DFT results

When In3GaTe4 in Pm is calculated with PET-MAD-S 1.6+D3(BJ) (machine-learned potential) (remark: without LO-TO splitting), the maximum zone-center phonon frequency (no LO-TO splitting) is 240 cm⁻¹. We ran GGA-PBEsol on GeSi2O6 in C222 (-1.5% (001) biaxial strain) (remark: doubtful) and found that its hole eff. mass (directional harmonic avg.) is 2.485 mₑ. We ran GGA-PBE on In7GaP4As4 in Pmm2 (-0.8% biaxial strain in the (001) plane) and found that its mean atomic volume is 27.0 Å³ per atom. When HfAl in P4/mmm is calculated with PBEsol+SOC, the electronic density of states near the Fermi level (within about 0.2 eV) is 0.757 states/eV per atom and the average Fermi velocity is 5.001 10⁵ m/s. When Al3BN4 in Pm is calculated with PET-OMAD-S (machine-learned potential), the ΔHf is -1.26 eV per atom. We ran GGA-PBE on VWO5 in Pmm2 (+1.5% (001) biaxial strain) and found that its lattice parameter a is 3.899 Å, its length of lattice vector b is 12.48 Å, its c lattice constant is 3.816 Å, its ρ is 5.630 g/cm3, its average nearest-neighbor distance ⟨dNN⟩ is 1.843 Å and its smallest first-neighbour distance of vanadium is 1.640 Å. When NbSiC2 in R3m is calculated with GGA-PBE, the mean atomic volume is 12.4 Å³ per atom. We ran HSE on rhombohedral BiFeO3 and found that its computed direct band gap is 3.333 eV and its maximum local spin moment is 4.118 μ_B. Experimentally, it has an ordered moment of 3.9 μB (for Fe, give or take 0.2, including the spin that spreads onto neighbouring oxygen, at 5 K, by inelastic neutron scattering, on a single crystal). When Ti2CN in P4/mmm (+0.8% [100] uniaxial strain) is calculated with PET-MAD-S 1.6 (machine-learned potential), the lowest optical-branch frequency at the BZ center (negative for an imaginary mode) is 250.1 cm⁻¹. We ran HSE on Ba3Zr2O7 in I4/mmm (on the lattice of Sr3Zr2O7) and found that its computed direct band gap is 4.772 eV. We ran PET-OMat-S (machine-learned potential) on Sc2TiNbAg4 in Pmm2 and found that its G_VRH is 32.21 GPa, its E_VRH is 86.69 GPa, its Voigt-Reuss-Hill Poisson ratio ν_VRH is 0.346, its isotropic aggregate VP is 4.317 km/s, its S-wave velocity of the polycrystalline material is 2.096 km/s and its θD from elastic constants is 263.9 K. When ordered Ta0.375Nb0.625N in Pm (under 16 GPa pressure) is calculated with GGA-PBEsol, the lattice parameter a is 5.041 Å, the length of lattice vector b is 5.452 Å, the c lattice constant is 5.829 Å, the ρ is 11.60 g/cm3, the average nearest-neighbor distance ⟨dNN⟩ is 2.156 Å and the smallest first-neighbour distance of nitrogen is 2.150 Å.